First-principles data

- InAl2P2As (space group Imm2): DFT (PBEsol) G_Hill 38.56 GPa, aggregate Young's modulus Y (VRH) 98.80 GPa
- BaSrZr2O6 (space group R3m): rigid-ion Morse (force field) (remark: doubtful) G_Hill 102.7 GPa, aggregate Young's modulus Y (VRH) 259.1 GPa, stiffness matrix element C11 387.7 GPa, stiffness matrix element C12 77.64 GPa, stiffness matrix element C44 77.53 GPa, max. Γ phonon freq. (computed cell) 956.6 cm⁻¹
- ordered Sb2Se1.25S1.75 (space group Pm): PET-OMAD-S+D3(BJ) (machine-learned potential) G_Hill 21.52 GPa, aggregate Young's modulus Y (VRH) 55.03 GPa, max. Γ phonon freq. (computed cell) 294.2 cm⁻¹, formation energy referenced to the Pnma phases of Sb2Se3 and Sb2S3 5.854 meV/atom, Hill-averaged Poisson ratio 0.279
- HfGeSi4N8 (space group I-4): GFN1-xTB (tight binding) G_Hill 60.84 GPa, aggregate Young's modulus Y (VRH) 163.3 GPa, max. Γ phonon freq. (computed cell) 854.9 cm⁻¹, Hill-averaged Poisson ratio 0.342, polycrystalline longitudinal sound velocity 7.126 km s⁻¹, v_t (polycrystal) 3.493 km s⁻¹
- TeSe3O12 (space group P-1): MACE-MPA-0+D3(BJ) (machine-learned potential) G_Hill 74.31 GPa, aggregate Young's modulus Y (VRH) 179.7 GPa, max. Γ phonon freq. (computed cell) 659.8 cm⁻¹, formation energy referenced to the Pnma phases of TeO3 and SeO3 7.406 meV/atom, Hill-averaged Poisson ratio 0.209, polycrystalline longitudinal sound velocity 6.163 km s⁻¹
- SnPbF4 (space group P4/mmm): DFT (PBE) G_Hill 20.41 GPa, aggregate Young's modulus Y (VRH) 56.34 GPa, Hill-averaged Poisson ratio 0.381, polycrystalline longitudinal sound velocity 4.047 km s⁻¹, v_t (polycrystal) 1.777 km s⁻¹, elastic Debye temperature θ_D 231.3 K
- ordered Cd0.5Zn0.25Hg0.25S0.25Se0.75 (space group Pm): MACE-MPA-0 (machine-learned potential) G_Hill 15.26 GPa, aggregate Young's modulus Y (VRH) 41.10 GPa, max. Γ phonon freq. (computed cell) 255.5 cm⁻¹, formation energy referenced to the Pm phases of Cd2Hg2SSe3 and Cd2Zn2SSe3 -0.241 meV/atom, Hill-averaged Poisson ratio 0.347, polycrystalline longitudinal sound velocity 3.377 km s⁻¹
- Ca3Ag3As2P (space group P-62m): DFT (PBEsol) (remark: doubtful) G_Hill 43.82 GPa, aggregate Young's modulus Y (VRH) 109.3 GPa, stiffness matrix element C11 128.3 GPa, stiffness matrix element C12 43.55 GPa, stiffness matrix element C13 44.60 GPa, stiffness matrix element C33 128.0 GPa
- ordered In0.5Ga0.25Al0.25Sb0.75As0.25 (space group Cm): PET-OMAD-S (machine-learned potential) G_Hill 23.97 GPa, aggregate Young's modulus Y (VRH) 61.79 GPa, max. Γ phonon freq. (computed cell) 308.7 cm⁻¹, formation energy referenced to the Cm phases of In2GaAlSb4 and In2GaAlAs4 2.992 meV/atom
- InGa2PAs2 (space group I-4m2): PET-OMat-S (machine-learned potential) G_Hill 33.68 GPa, aggregate Young's modulus Y (VRH) 85.01 GPa, stiffness matrix element C11 109.9 GPa, stiffness matrix element C12 23.32 GPa, stiffness matrix element C13 44.50 GPa, stiffness matrix element C33 91.62 GPa
- ordered Sn0.0625Si0.4375Ge0.5 (space group F-43m): DFT-LDA G_Hill 54.35 GPa, aggregate Young's modulus Y (VRH) 132.9 GPa, stiffness matrix element C11 133.8 GPa, stiffness matrix element C12 52.83 GPa, stiffness matrix element C44 66.20 GPa, Hill-averaged Poisson ratio 0.223
- In2Ga4PSb3As2 (space group Pm): SevenNet-l3i5 (machine-learned potential) G_Hill 21.83 GPa, aggregate Young's modulus Y (VRH) 56.53 GPa, max. Γ phonon freq. (computed cell) 310.9 cm⁻¹, formation energy referenced to the Pm phases of In2Ga4PAs5 and In2Ga4PSb5 12.81 meV/atom, Hill-averaged Poisson ratio 0.295, Vickers hardness predicted by an empirical model 3.296 GPa
- In2GaSb3 (space group Imm2): PET-OMat-S (machine-learned potential) G_Hill 19.27 GPa, aggregate Young's modulus Y (VRH) 49.35 GPa, Hill-averaged Poisson ratio 0.281, Vickers hardness predicted by an empirical model 2.909 GPa, polycrystalline longitudinal sound velocity 3.432 km s⁻¹, v_t (polycrystal) 1.895 km s⁻¹
- K2PdAs2 (space group Cmcm): DFT (PBEsol) G_Hill 12.33 GPa, aggregate Young's modulus Y (VRH) 31.36 GPa, Hill-averaged Poisson ratio 0.272, polycrystalline longitudinal sound velocity 3.121 km s⁻¹, v_t (polycrystal) 1.748 km s⁻¹, elastic Debye temperature θ_D 191.8 K
- ordered CdSe0.25S0.75 (space group Pm-3m): DFT (PBE) G_Hill 32.38 GPa, aggregate Young's modulus Y (VRH) 84.09 GPa, formation energy referenced to the Fm-3m phases of CdS and CdSe 12.02 meV/atom, Hill-averaged Poisson ratio 0.298, polycrystalline longitudinal sound velocity 4.327 km s⁻¹, v_t (polycrystal) 2.319 km s⁻¹
- Ga4AsP3 (space group P-43m): PET-OMAD-S (machine-learned potential) G_Hill 41.78 GPa, aggregate Young's modulus Y (VRH) 105.4 GPa, formation energy referenced to the F-43m phases of GaP and GaAs 4.981 meV/atom, Hill-averaged Poisson ratio 0.261, Vickers hardness predicted by an empirical model 6.309 GPa, polycrystalline longitudinal sound velocity 5.375 km s⁻¹
- BiSb3Se4Te2 (space group Pm): PET-MAD-S 1.6+D3(BJ) (machine-learned potential) G_Hill 18.82 GPa, aggregate Young's modulus Y (VRH) 47.75 GPa, Hill-averaged Poisson ratio 0.269
- c-elemental silicon: PET-OMAD-S (machine-learned potential) G_Hill 50.73 GPa, aggregate Young's modulus Y (VRH) 127.6 GPa, stiffness matrix element C11 137.4 GPa, stiffness matrix element C12 63.02 GPa, stiffness matrix element C44 62.44 GPa; vs experiment: shear modulus = 65 GPa (single crystal, approximate), Young's modulus = 169 GPa (single crystal, bulk crystal), C11 = 165.8 GPa (diamond cubic, single crystal, 298 K, p-type, 410 ohm cm), C12 = 63.9 GPa (diamond, single crystal, pure), C44 = 79.6 GPa (single crystal, 298 K, adiabatic)
- ordered Ba3Si0.5Ge0.5O5 (space group I-42m): SevenNet-l3i5 (machine-learned potential) G_Hill 33.85 GPa, aggregate Young's modulus Y (VRH) 87.15 GPa, max. Γ phonon freq. (computed cell) 831.5 cm⁻¹, formation energy referenced to the I4/mcm phases of Ba3SiO5 and Ba3GeO5 2.792 meV/atom, Hill-averaged Poisson ratio 0.287, polycrystalline longitudinal sound velocity 4.482 km s⁻¹
- Cs6Cl5Br (space group Cmmm): PBEsol+D3(BJ) G_Hill 14.30 GPa, aggregate Young's modulus Y (VRH) 35.45 GPa
- GeSn4SiN8 (space group Pm): PET-OMat-S (machine-learned potential) G_Hill 39.45 GPa, aggregate Young's modulus Y (VRH) 107.3 GPa, max. Γ phonon freq. (computed cell) 884.1 cm⁻¹, formation energy referenced to the Pm phases of GeSi5N8 and GeSn5N8 36.30 meV/atom, Hill-averaged Poisson ratio 0.360, Vickers hardness predicted by an empirical model 5.957 GPa
- ordered In0.25Ga0.25Al0.5As0.5Sb0.5 (space group Pm): DFT (PBE) G_Hill 27.59 GPa, aggregate Young's modulus Y (VRH) 69.77 GPa, max. Γ phonon freq. (computed cell) 329.7 cm⁻¹, formation energy referenced to the Pm phases of InAlAsSb and GaAlAsSb 29.64 meV/atom, Hill-averaged Poisson ratio 0.264, Vickers hardness predicted by an empirical model 4.166 GPa
- HfZr2W3N6 (space group P3): MACE-MPA-0 (machine-learned potential) G_Hill 56.20 GPa, aggregate Young's modulus Y (VRH) 156.6 GPa, max. Γ phonon freq. (computed cell) 520.4 cm⁻¹, formation energy referenced to the P3 phases of ZrWN2 and HfWN2 0.361 meV/atom, Hill-averaged Poisson ratio 0.393
- AlGaPAs (space group Pm): PET-OMAD-S (machine-learned potential) G_Hill 39.84 GPa, aggregate Young's modulus Y (VRH) 101.1 GPa, formation energy referenced to the Pmn21 phases of Al2PAs and Ga2PAs 4.216 meV/atom, Hill-averaged Poisson ratio 0.269, Vickers hardness predicted by an empirical model 6.017 GPa, polycrystalline longitudinal sound velocity 5.674 km s⁻¹
- MgCdCu4Si2Se8 (space group Pm): MACE-MPA-0 (machine-learned potential) G_Hill 19.97 GPa, aggregate Young's modulus Y (VRH) 53.62 GPa, max. Γ phonon freq. (computed cell) 377.1 cm⁻¹, formation energy referenced to the Pmn21 phases of MgCu2SiSe4 and CdCu2SiSe4 0.293 meV/atom, Hill-averaged Poisson ratio 0.343, polycrystalline longitudinal sound velocity 4.131 km s⁻¹
- Y2ScAlO6 (space group P-6m2): MACE-MPA-0 (machine-learned potential) G_Hill 65.62 GPa, aggregate Young's modulus Y (VRH) 171.8 GPa, stiffness matrix element C11 213.2 GPa, stiffness matrix element C12 112.7 GPa, stiffness matrix element C13 117.4 GPa, stiffness matrix element C33 227.1 GPa
- Ba (space group Im-3m): PET-MAD-S 1.6 (machine-learned potential) G_Hill 6.53 GPa, aggregate Young's modulus Y (VRH) 15.68 GPa, stiffness matrix element C11 14.10 GPa, stiffness matrix element C12 6.02 GPa, stiffness matrix element C44 9.02 GPa, Hill-averaged Poisson ratio 0.200; vs experiment: shear modulus = 4.84 GPa, Young's modulus = 12.4 GPa (BCC, 298 K), C11 = 12.6 GPa (single crystal), C12 = 8 GPa (single crystal), C44 = 9.5 GPa (300 K, inelastic neutron scattering), Poisson's ratio = 0.28 (A2, 298 K)
- Al2NP (space group Pmn2_1): MACE-MPA-0 (machine-learned potential) G_Hill 49.74 GPa, aggregate Young's modulus Y (VRH) 130.4 GPa, max. Γ phonon freq. (computed cell) 582.3 cm⁻¹, Hill-averaged Poisson ratio 0.311, Vickers hardness predicted by an empirical model 7.510 GPa, polycrystalline longitudinal sound velocity 8.088 km s⁻¹
- ordered Mg0.8Zn0.2O (space group C2/m): DFT (PBEsol) G_Hill 112.2 GPa, aggregate Young's modulus Y (VRH) 274.7 GPa
- Bi2SbAs3 (space group Cm): SevenNet-l3i5 (machine-learned potential) G_Hill 9.73 GPa, aggregate Young's modulus Y (VRH) 25.99 GPa, max. Γ phonon freq. (computed cell) 199.4 cm⁻¹, formation energy referenced to the C2/m phases of SbAs and BiAs 0.186 meV/atom
- MgSiO3 (space group C2/m): SevenNet-0 (machine-learned potential) G_Hill 73.15 GPa, aggregate Young's modulus Y (VRH) 178.6 GPa, Hill-averaged Poisson ratio 0.221, polycrystalline longitudinal sound velocity 7.970 km s⁻¹, v_t (polycrystal) 4.770 km s⁻¹, elastic Debye temperature θ_D 720.6 K; vs experiment: MgSiO3 (Pbca): Debye temperature = 732 K (single crystal, from elastic constants, mean sound speed from measured single-crystal elastic constants); MgSiO3 (Pnma): transverse speed of sound = 6.56 km/s (isotropic average of Brillouin elastic constants); MgSiO3 (bridgmanite, Pnma): longitudinal speed of sound = 10.94 km/s; MgSiO3 (enstatite, Pbca): Poisson's ratio = 0.22; MgSiO3 (perovskite, Pnma): shear modulus = 184.2 GPa (298 K, Voigt-Reuss-Hill average); MgSiO3 (phase not stated): Young's modulus = 90 GPa (ceramic)
- ordered Hg0.25Zn0.75Te0.75Se0.25 (space group Cm): Stillinger-Weber (force field) G_Hill 21.40 GPa, aggregate Young's modulus Y (VRH) 56.96 GPa, max. Γ phonon freq. (computed cell) 297.5 cm⁻¹, formation energy referenced to the Cm phases of HgZn3Se4 and HgZn3Te4 12.07 meV/atom, Hill-averaged Poisson ratio 0.331, polycrystalline longitudinal sound velocity 3.656 km s⁻¹